First-principles data

L10 FePt (space group P4/mmm, no. 123); GGA-PBEsol; lattice constant c: 3.627 Å [measured: a = 2.719, c = 3.722 Å (CuAu type (L1_0), primitive tetragonal cell, c/a = 1.369)]
Ba6BiB3S12 (space group P21/c, no. 14); HSE06+D3; formation energy: -1.66 eV/atom
RhAs3 (space group Im-3, no. 204); optB88-vdW; lattice constant a: 8.580 Å [measured: a = 8.443 Å]
BaMnO3 (space group P63mc, no. 186), r2SCAN+U relaxed structure; HSE; computed least direct gap: 3.88 eV
Zr2InC MAX phase; HSE06+D3; formation energy: -0.89 eV/atom
rock-salt CaS (space group Fm-3m); r²SCAN; formation energy: -2.46 eV/atom [measured: formation enthalpy = -480 kJ/mol, or -2.5 eV/atom (298 K)]
LiCaAlF6 (space group P-31c); r²SCAN; volume: 11.6 Å³/atom [measured: volume = 11.63 Å³/atom (diffraction)]
CeOs4P12 (space group Im-3, no. 204); optB86b-vdW; formation energy: -0.65 eV/atom
rock-salt AgBr (space group Fm-3m); DFT-LDA; formation energy: -0.24 eV/atom [measured: formation enthalpy = -100.37 kJ/mol (298 K)]
zinc-blende GaAs (space group F-43m); r2SCAN+D4; highest phonon at Γ with LO-TO splitting: 291 cm⁻¹; LO phonon at Γ: 291 cm⁻¹ [measured: zone-centre LO phonon = 36.3 meV, or 293 cm⁻¹ (zinc blende, single crystal, 300 K)]
ErSi (space group Cmcm, no. 63); optB86b-vdW; formation energy: -0.85 eV/atom
cubic SiP2O7 (space group Pa-3, no. 205); PBE+D3 (remark: the highest polar mode's); TO phonon at Γ: 1181 cm⁻¹
Cs2HgSe2 (space group Pbam), on the r2SCAN+rVV10 structure; DD-RSH-CAM with spin-orbit coupling; computed band gap: 3.74 eV [measured: optical gap = 3.0 eV (at an unstated temperature, by diffuse reflectance, on a powder)]
RbBiGeS4 (space group P21/c); DFT-LDA; volume: 25.4 Å³/atom [measured: volume = 27.41 Å³/atom (153 K, diffraction)]
A15 V3Ir; r2SCAN+rVV10; cohesive energy: 6.16 eV per atom
zinc-blende HgTe; MS2 (remark: without LO-TO splitting); highest zone-center phonon: 107 cm-1 [measured: HgTe (zinc blende, F-43m): highest zone-centre phonon = 116 cm⁻¹ (film, 1.5 K, resonant Raman scattering)]
AlB2-type HfB2; vdW-DF-cx; isotropic shear modulus: 247 GPa; isotropic Young's modulus: 563 GPa; isotropic Poisson's ratio: 0.139; elastic constant C11: 606 GPa; elastic constant C12: 68.9 GPa; elastic constant C13: 134 GPa [measured: shear modulus = 228 GPa, Young's modulus = 480 GPa (hexagonal), Poisson's ratio = 0.12 (AlB2 type)]
rhombohedral V2O3; vdW-DF-cx; bulk modulus: 249 GPa [measured: bulk modulus = 175 GPa (karelianite, corundum type, 300 K)]
PbCu2O2 (space group C2/c); r2SCAN+D4; lattice constant a: 8.094 Å; lattice constant b: 8.259 Å; lattice constant c: 6.018 Å; cell angle β: 132.80 degrees [measured: a = 8.223, b = 8.289, c = 6.015 Å (diffraction, on the paper's own axes)]
SrGa2O4 (space group P21/c, no. 14); B3LYP; volume: 14.9 Å³/atom [measured: volume = 14.42 Å³/atom (diffraction)]
InCl3 (space group C2/m, no. 12); BLYP (remark: it relaxed far from the starting structure); computed band gap: 3.30 eV
GdPd (space group Cmcm, no. 63); r2SCAN+rVV10; cohesive energy: 5.21 eV per atom
TlCl (space group Pm-3m); vdW-DF-cx; volume: 27.1 Å³/atom [measured: volume = 29.68 Å³/atom (diffraction)]
RbCuZrS3 (space group Cmcm, no. 63); MS2; formation energy: -1.37 eV/atom